formula  space group  system  theory  remark  result  measured
Mg3CdO4  R-3m  -  HSE06  -  calculated minimum direct band gap 3.958 eV  -
B3 beryllium selenide  -  +1.5% biaxial strain in the (001) plane  GLLB-SC  -  calculated minimum direct band gap 5.678 eV  unstrained BeSe (zincblende, F-43m): smallest direct gap 5.5 eV (direct gap at zone centre)
Ag2ZnSiO4  Pc  -  HSE12  -  calculated minimum direct band gap 2.812 eV  -
SrCdO2  Pnma  -  HISS  -  calculated minimum direct band gap 2.838 eV  -
Be2Cd3STe4  Imm2  at 6 GPa  HSE06  -  calculated minimum direct band gap 2.053 eV  -
LiAgSe  F-43m  on the lattice of LiAgTe  SCAN0  -  calculated minimum direct band gap 1.470 eV  -
GaAl2P2Sb  I-4m2  +2% biaxial strain in the (001) plane  PBEsol  -  calculated minimum direct band gap 0.883 eV  -
SrAl2C2  P-3m1  +2.4% biaxial strain in the (0001) plane  HSE06  -  calculated minimum direct band gap 2.238 eV  -
ordered PtZr0.5Ti0.5S2Se2  C2/m  on the lattice of Hf2ZrTiS4Se4  rVV10  doubtful: the gap is so narrow that the bands may be crossed or inverted  calculated minimum direct band gap 0.296 eV  -
CsTlIn2I4  P2/m  -  MS2  -  calculated minimum direct band gap 2.252 eV  -
ScCdAlO4  R3m  -  PBEsol  -  calculated minimum direct band gap 2.211 eV  -
ordered Ba0.5Sr0.5SO3  R-3  on the lattice of BaSrSe2O6  rMS-RPBEl  -  calculated minimum direct band gap 5.067 eV  -
Rb3K3Hg3Te2Se  Imm2  at 2 GPa  PBEsol  -  calculated minimum direct band gap 1.892 eV  -
Cs2KRbPt2C4  Cm  -1% biaxial strain in the (010) plane  r²SCAN  -  calculated minimum direct band gap 1.238 eV  -
indium monosulfide  Pnnm  +1% biaxial strain in the (100) plane, other dimensions held  HSE06  -  calculated minimum direct band gap 2.487 eV  unstrained InS (orthorhombic, Pnnm): smallest direct gap 2.58 eV (single crystal, 10 K, optical absorption)
Sr4CdO5  I4/mmm  -  HSE06  -  calculated minimum direct band gap 3.341 eV  -
MgSnSe2  R-3m  -  evGW@r²SCAN  -  calculated minimum direct band gap 0.939 eV  -
RbAlPH  P63mc  +3% biaxial strain in the (0001) plane, other dimensions held  HSE06  -  calculated minimum direct band gap 3.249 eV; E(ε) − E(0) 14.31 meV atom⁻¹; ⟨σ∥⟩ (tension positive) 3.292 GPa  -
ordered ZnS0.5Se0.25Te0.25  I-42m  -  HSE06  -  calculated minimum direct band gap 2.353 eV  -
InGa2Al3As6  P3m1  +4.5% biaxial strain in the (0001) plane, other dimensions held  DD-r²SCANH  -  calculated minimum direct band gap 1.012 eV  -
TiAuIn  F-43m  -  GW (G0W0@r²SCAN)  -  calculated minimum direct band gap 1.355 eV  -
CsClF6  R-3  +1.6% biaxial strain in the (0001) plane  r²SCAN  -  calculated minimum direct band gap 3.711 eV  -
SrCoO6I  P312  -  HSE06  -  calculated minimum direct band gap 4.403 eV  -
ZnS2  Pa-3  -  SCAN+rVV10  -  calculated minimum direct band gap 2.038 eV  -